Computed values

Task: estimate the BLYP result for In2Al3P4As (R3m).
Answer: atomic volume 25.0 Å³ per atom

Task: estimate the r2SCAN+rVV10 result for PbIn2GeTe2 (Cm, #8) (+1% isotropic strain within the (001) plane).
Answer: atomic volume 34.9 Å³ per atom

Q: What does r2SCAN meta-GGA give for ZnLiNaS2 (P3m1, #156)?
A: The atomic volume is 18.1 Å³ per atom.

Q: What does PET-OMat-S+D3(BJ) (machine-learned potential) give for irarsite (IrAsS) (P213, #198)?
A: The atomic volume is 16.2 Å³ per atom.

Q: What does SevenNet-0 (machine-learned potential) give for Zr4InO2S (P-6m2)?
A: The atomic volume is 16.3 Å³ per atom.

Q: What does HSE06 hybrid DFT give for AuPd3 (I4/mmm, #139) (-2.25% isotropic strain within the (100) plane)?
A: The atomic volume is 15.6 Å³ per atom.

Task: estimate the r2SCAN meta-GGA result for AgYO2 (P63/mmc).
Answer: atomic volume 14.2 Å³ per atom

Q: What does SevenNet-l3i5 (machine-learned potential) give for Rb3KCl4F4 (Amm2, #38)?
A: The atomic volume is 25.6 Å³ per atom.

Task: estimate the rVV10 result for La4AsPCl4 (C2/m, #12).
Answer: atomic volume 29.3 Å³ per atom

Task: estimate the DFT-LDA result for SnZrBa2O6 (I4/m, #87).
Answer: atomic volume 14.0 Å³ per atom

Q: What does r2SCAN+SOC give for Al2Cu3Ag2 (C2/m, #12)?
A: The atomic volume is 14.0 Å³ per atom.

Q: What does r2SCAN+rVV10+SOC give for Hg2GeSiSb4 (I-4, #82)?
A: The atomic volume is 30.2 Å³ per atom.

Q: What does DFT (PBEsol) give for SrMgZn2Si2 (P-3m1)?
A: The atomic volume is 19.5 Å³ per atom.

Task: estimate the HSE06 hybrid DFT result for Rb2Ag2SeTe (P-6m2) (-2% biaxial strain in the (10-10) plane).
Answer: atomic volume 31.9 Å³ per atom

Task: estimate the PET-OMat-S (machine-learned potential) result for AuRb5I4 (I4/mmm, #139).
Answer: atomic volume 51.4 Å³ per atom

Q: What does HSE06 hybrid DFT give for ZnAu2Pt (I-4m2, #119)?
A: The atomic volume is 16.1 Å³ per atom.

Task: estimate the DFT (PBEsol) result for ordered Sc0.5Ga0.5N (R-3m, #166).
Answer: atomic volume 10.3 Å³ per atom

Task: estimate the MACE-MPA-0 (machine-learned potential) result for SnSi7 (Cmm2).
Answer: atomic volume 23.3 Å³ per atom

Q: What does HSE06 hybrid DFT give for La3GaIn2 (P4/mmm)?
A: The atomic volume is 29.5 Å³ per atom.

Task: estimate the MS2 result for AlBP2 (P-4m2, #115) (+0.5% isotropic strain within the (001) plane).
Answer: atomic volume 15.8 Å³ per atom

Q: What does PET-OMat-S (machine-learned potential) give for Ga3Ni2Pt (P4/mmm, #123)?
A: The atomic volume is 13.4 Å³ per atom.

Q: What does HSE06 hybrid DFT give for Ti2Hf2GeSi (P4mm, #99)?
A: The atomic volume is 17.4 Å³ per atom.

Task: estimate the r2SCAN+rVV10 result for CsCl-type FeCo (-2.4% isotropic strain within the (110) plane).
Answer: atomic volume 10.9 Å³ per atom
Experiment gives unstrained FeCo (Pm-3m) a volume of 11.66 Å³/atom (diffraction).

Q: What does r2SCAN+SOC give for Cu2AuPSe4 (I-42m, #121)?
A: The atomic volume is 21.6 Å³ per atom.

Task: estimate the HSE06 hybrid DFT result for NbHfGe2 (Imm2, #44).
Answer: atomic volume 19.2 Å³ per atom

Task: estimate the PET-MAD-S 1.6 (machine-learned potential) result for Cs3RbAu4 (Pm-3m).
Answer: atomic volume 45.1 Å³ per atom

Q: What does r2SCAN meta-GGA give for Ga2Cu2STe3 (C2, #5) (+2% isotropic strain within the (001) plane)?
A: The atomic volume is 25.5 Å³ per atom.

Task: estimate the DFT (PBEsol) result for TaNb4 (R-3m).
Answer: atomic volume 17.6 Å³ per atom

Task: estimate the r2SCAN+D3(BJ) result for NbOClBr2 (C2, #5).
Answer: atomic volume 25.3 Å³ per atom

Q: What does DFT (PBEsol) give for Pd3TiSi8 (Pm-3m, #221)?
A: The atomic volume is 16.2 Å³ per atom.

Task: estimate the r2SCAN meta-GGA result for LaNiZnAl (R3m).
Answer: atomic volume 20.1 Å³ per atom

Task: estimate the r2SCAN+rVV10 result for Pb2TeBr2 (R-3m, #166).
Answer: atomic volume 34.8 Å³ per atom